MgInAlSe4 (I-4), +1% biaxial strain in the (110) plane / PET-MAD-S 1.6 (machine-learned potential) / volume per atom: 27.8 Å3/atom
ZrNi2Si2 (I4/mmm, No. 139) / r²SCAN / volume per atom: 13.6 Å3/atom [experimental value: volume = 13.61 Å³/atom (diffraction)]
MAX-phase Ta2GaC, -1.2% biaxial strain in the (0001) plane / HISS+SOC / volume per atom: 13.8 Å3/atom
Zr2SiPTe2 (P-4m2, No. 115) / rev-vdW-DF2 / volume per atom: 22.9 Å3/atom
zinc blende aluminium nitride, at 8 GPa / LDA / volume per atom: 9.9 Å3/atom [experimental value: AlN (P63mc) at ambient pressure: volume = 10.43 Å³/atom (diffraction)]
Cr6PdPtN2 (Fm-3m) / HSE12s / volume per atom: 11.1 Å3/atom
caesium silver bismuth chloride double perovskite (Fm-3m, No. 225), -0.8% biaxial strain in the (001) plane / PBEsol / volume per atom: 30.2 Å3/atom [experimental value: unstrained Cs2AgBiCl6 (Fm-3m): volume = 31.43 Å³/atom (293 K, diffraction)]
CoPt3Si8 (Pm-3m, No. 221) / r²SCAN / volume per atom: 15.0 Å3/atom